1. ErBiO3 (R3c): hybrid DFT (HSE06) (remark: 4f levels left out) calculated minimum direct band gap 4.46 eV, calculated SOC-corrected band gap 3.88 eV
2. Ba5Sb2O2 (110) surface (Cc, No. 9): DFT (r2SCAN) surface formation energy 0.51 J/m^2
3. ZnCdCu4Ge2S8 (P-42m, No. 111): DFT (r2SCAN) shear modulus G 33 GPa, modulus of elasticity 87 GPa
4. Ta4Ni3 (P6/mmm): DFT (r2SCAN) bulk elastic modulus 226 GPa
5. KCuZrS3 (Cmcm): DFT (r2SCAN) ε_elec from r2SCAN 7.24
6. SnMg2O4 (Pbam, No. 55), start: r²SCAN: GW (G0W0@r2SCAN) calculated band gap 5.76 eV
7. fergusonite YNbO4 (C2/c): hybrid DFT (HSE06) average volume per atom 12.2 Å^3/atom; vs measured: volume 12.22 Å³/atom (diffraction)
8. TiGeO4 (Cmmm, No. 65), Pd_Ti: r2SCAN, against HSE06's band edges acceptor energy level E_A measured from the top of the valence band 2.36 eV, trap depth of the deepest defect level, relative to the nearest band edge 0.54 eV